DFT results

Q: What does r²SCAN give for CsYHgSe3 (space group No. 63) (+2% biaxial strain in the (001) plane, other dimensions held)?
A: The avg. NN distance rNN is 2.878 Å, the distance from mercury to the closest atom in its first coordination shell is 2.601 Å and the longest Hg–neighbour distance in the first coordination sphere is 2.772 Å.

Task: estimate the PET-MAD-S 1.6 (machine-learned potential) result for CsRbAgInCl6 (space group No. 216).
Answer: cell volume per atom 28.7 Å^3/atom

Q: What does MACE-MPA-0 (machine-learned potential) give for IrPtGeSi (space group P21/m) (-1.5% uniaxial strain along [010])?
A: The cell volume per atom is 15.5 Å^3/atom.

Q: What does r²SCAN give for CsCl-type SiCo?
A: The density of states N(E) averaged over approximately EF ± 0.2 eV is 0.509 states/eV per atom, the spin polarization near EF is -65.12 % and the maximum local spin moment is 0.952 μ_B.

Q: What does GGA-PBEsol give for ZrTiSi4 (space group No. 38) (-3.6% biaxial strain in the (100) plane)?
A: The cell volume per atom is 14.4 Å^3/atom.

Q: What does GGA-PBE give for Mg2ZnO3 (space group No. 71) (+1% biaxial strain in the (010) plane) (remark: without LO-TO splitting)?
A: The top zone-centre optical mode is 473 cm⁻¹.

Q: What does MS2 give for wurtzite aluminum arsenide (space group No. 186)?
A: The computed min. direct gap is 2.388 eV.
As measured, AlAs (F-43m) has a smallest direct gap of 3.0 eV (300 K).

Task: estimate the vdW-DF-cx result for AlBi2FeO6 (space group C2/m).
Answer: density of states N(E) averaged over approximately EF ± 0.2 eV 0.305 states/eV per atom, spin polarization near EF -57.53 % and maximum local spin moment 2.084 μ_B

Task: estimate the LDA result for SrPd2As2 (space group I4/mmm) (at 2 GPa).
Answer: lowest optical phonon frequency at Γ (imaginary shown as negative) 37.86 cm⁻¹

Task: estimate the PBE+D3(BJ) result for Ga2Al4As3Sb3 (space group No. 8) (-1.5% biaxial strain in the (100) plane) (remark: doubtful).
Answer: hole effective mass (harmonic mean over directions) 0.150 m_0

Q: What does r2SCAN+rVV10 give for germanium selenide (space group No. 62) (on the lattice of GeS)?
A: The avg. NN distance rNN is 2.505 Å and the Se-site bond length averaged over the 3 nearest neighbours is 2.522 Å.

Q: What does vdW-DF-C09 give for PbSi2CGe2 (space group No. 156) (+0.8% biaxial strain in the (0001) plane)?
A: The density of states N(E) averaged over approximately EF ± 0.2 eV is 0.250 states/eV per atom.

Task: estimate the GGA-PBE result for perovskite potassium magnesium hydride (+1.5% biaxial strain in the (001) plane).
Answer: computed E_gap 2.36 eV

Task: estimate the HSEsol result for Ba3ZrTi2O9 (space group No. 25) (at 5 GPa).
Answer: computed E_gap 3.64 eV

Task: estimate the GGA-PBE result for PdPt (space group P-3m1) (on the lattice of PdNi).
Answer: resistivity–mean free path product in the basal plane 4.250 10⁻¹⁶ Ω m² and c-axis resistivity–mean free path product 4.104 10⁻¹⁶ Ω m²

Q: What does GGA-PBE give for KYS2 (space group No. 166) (+3% uniaxial strain along [1-100], other dimensions held)?
A: The computed E_gap is 2.39 eV.
In the lab, KYS2 (R-3m) shows an optical gap of 4.01 eV (at room temperature, from photoluminescence excitation spectra, on an Eu-doped single crystal).